## Pd5Al2 (C2/c), (001) facet, t_film = 3.6 Å
BEEF-vdW results
vacuum work function: 4.58 eV

## tetragonal antiperovskite Li2HOCl
r²SCAN+rVV10 results
remark: doubtful: it includes the strain energy of another functional's geometry
E_f: -1.87 eV/atom

## Rh4BiP3S4 (R3)
MACE-MPA-0+D3(BJ) (machine-learned potential) results
V/N: 16.3 Å3/atom

## VW2GeSi5 (I4mm), substitutional Ta impurity at the vanadium site, 1 of 4 replaced
PET-OMat-S (machine-learned potential) results
substitutional energy: 0.09 eV

## Hf2Ge (I4/mcm), substitutional Cr impurity at the Ge site, 1 of 8 replaced
DFT-PBEsol results
average DOS within approximately ±0.4 eV of the Fermi level: 0.744 states/eV per atom
spin polarization near E_F: -0.31 %
M_tot per cell: 0.593 Bohr magnetons
maximum spin magnetic moment on a single atom: 0.387 Bohr magnetons

## MgAuSb (F-43m), (110) facet, t_film = 11.4 Å
DFT-HSE06 results
calculated E_g: 0.00 eV

## Nb2Zn3Ga (R-3m), substitutional Zr impurity at the Nb site, 1 of 8 replaced
DFT-r2SCAN results
average DOS within approximately ±0.4 eV of the Fermi level: 0.436 states/eV per atom

## MgHg2Te3 (Cmc2_1)
r²SCAN+SOC results
direction-averaged hole mass m_h (harmonic mean): 0.141 m0

## ThRuSi3 (I4mm), neutral Si vacancy (5-fold site), cell size N_atoms = 25
DFT-PBEsol results
average DOS within approximately ±0.4 eV of the Fermi level: 0.374 states/eV per atom

## W2IrRh3Al2 (I4mm)
DFT-PBEsol results
bulk modulus B_0: 271 GPa

## ZrRh2Cu (Fm-3m)
DFT-r2SCAN results
average DOS within approximately ±0.4 eV of the Fermi level: 0.690 states/eV per atom

## beta-silyl rubidium, neutral Rb self-interstitial, cell size N_atoms = 30
DFT-r2SCAN results
maximum atomic displacement in the host lattice: 1.004 Å

## Hf4CN (I4_1md), (110) facet, t_film = 10.7 Å
HSE12s results
remark: doubtful: it includes the strain energy of another functional's geometry
surface energy per unit area: 2.72 J m⁻²

## half-Heusler TaCoSn
DFT-r2SCAN results
a: 5.922 Å
calculated density: 11.47 g/cm^3
average nearest-neighbour interatomic distance: 2.564 Å
shortest interatomic contact: 2.564 Å
expt.: a = 5.94 Å

## Pb3S2Se (P2_1/m), (010) facet, t_film = 6.3 Å
WC results
remark: doubtful: it includes the strain energy of another functional's geometry
surface energy per unit area: 0.55 J m⁻²

## lead hexafluorozirconate (Cmme)
DFT-HSE06 results
a: 7.576 Å
cell length b: 11.16 Å
cell length c: 5.420 Å
calculated density: 5.978 g/cm^3
average nearest-neighbour interatomic distance: 2.133 Å
shortest interatomic contact: 2.031 Å
expt.: density 5.9 g/cm³